Calculated properties

| Compound | Space group | Case | Method | Remark | Calculated band gap [eV] | lab value |
|---|---|---|---|---|---|---|
| wurtzite CdSe | P63mc | (10-10) surface, 11.2 Å film | HSE | - | 2.1 | bulk CdSe (hexagonal, P63mc): band gap = 1.7 eV |
| PdSeS(001) surface | P2_1/c, No. 14 | 5.8 Å film | GGA-PBE | - | 0.6 | bulk PdSeS (alloy, Pbca): band gap = 0.65 eV |
| ordered Cs6OBr2.5Cl1.5 | R32, No. 155 | - | GGA-PBE | - | 2.2 | - |
| tetragonal GeS2 | I-42d | - | r²SCAN+D3(BJ) | - | 2.8 | GeS2 (amorphous): optical gap = 3.07 eV (298 K, Tauc gap) |
| AlBN2 | P3m1 | (11-20) surface, 10.0 Å film | HSEsol | - | 3.8 | - |
| Cs2SeBr6(111) surface | Fm-3m, No. 225 | 12.3 Å film | HSE06@PBE | - | 2.9 | - |
| Cd2MgC3N6(010) surface | C2/m, No. 12 | 15.5 Å film | HSE06@PBE | - | 3.4 | - |
| ZrS | - | (10-10) slab, about 12 Å thick, with Se for the outermost S | r²SCAN | - | 0.0 | - |
| B11 ZrAg | P4/nmm | (110) surface, 4.9 Å film | rev-vdW-DF2 | - | 0.0 | - |
| PdNiGaAs | Pmn21 | (010) surface, 11.3 Å film | r²SCAN | - | 0.0 | - |
| MoTiP2 | Imm2, No. 44 | - | GGA-PBEsol | - | 0.0 | - |
| ordered In0.5Ga0.25Al0.25P | Pm, No. 6 | - | GGA-PBEsol | - | 0.9 | In0.5Ga0.25Al0.25P (alloy, F-43m): band gap = 2.25 eV (disordered alloy, at direct-indirect crossover composition) |
| NaRbS3 | Cmc2_1, No. 36 | - | GGA-PBEsol | - | 1.2 | - |
| CsCl | - | (110) slab, about 8 Å thick, with Ag for the outermost Cs | PBE0@PBE | - | 2.8 | - |
| SnGe | R-3m | - | BLYP | - | 0.0 | - |
| Ga2In4AsP5 | Cm, No. 8 | - | GGA-PBEsol | doubtful: it relaxed to a cell whose proportions differ from the given one's by over 8% | 0.7 | - |
| Si3GeC2O4 | C2 | - | PBE+D3(BJ) | - | 2.4 | - |
| HfZrNbN3 | Imm2 | - | optB88-vdW | - | 0.0 | - |
| chalcostibite CuSbS2 | Pnma | (100) surface, 9.2 Å film | HSE | - | 1.0 | bulk CuSbS2 (Pnma): band gap = 1.5 eV |
| ScYN2 | P4/mmm, No. 123 | - | HSE | - | 1.0 | - |
| BN | P-6m2, No. 187 | - | HSE | - | 5.7 | optical gap = 6.04 eV (deep-UV cryogenic micro-photoluminescence of the exciton) |
| SnZrPb2O6 | Pmm2, No. 25 | - | HSE06@PBE | - | 3.4 | - |
| HfCuRbN2 | P-4m2, No. 115 | - | HSE | - | 1.3 | - |
| rock-salt ZnO | Fm-3m, No. 225 | - | HSE06@PBE | - | 2.4 | ZnO (hexagonal (C6v)): band gap = 3.44 eV (single crystal, direct) |
| MgCa3LiB3N6 | R-3m, No. 166 | - | rev-vdW-DF2 | - | 2.1 | - |
| rutile GeO2 | - | - | HSE06@PBE | - | 3.0 | band gap = 4.6 eV (rutile, single crystal, spectroscopic ellipsometry) |
| ZnCd2Te3 | I-4m2, No. 119 | - | HSE06@PBE | - | 1.4 | - |
| PbGeO2 | Pc, No. 7 | 2D slab, 2 layers | rev-vdW-DF2 | - | 2.0 | - |
| ordered Na0.5Li0.5I3O8 | P-4, No. 81 | - | vdW-DF | - | 2.3 | - |
| SnZnCdNi | P3m1, No. 156 | - | GGA-PBEsol | - | 0.0 | - |
| ordered In0.5Al0.5P0.75As0.25 | Pmm2, No. 25 | - | HSE06@PBE | - | 1.9 | - |
| ordered Mg0.5Cd0.5S(11-20) surface | R3m, No. 160 | 4.1 Å film | r²SCAN | - | 3.3 | - |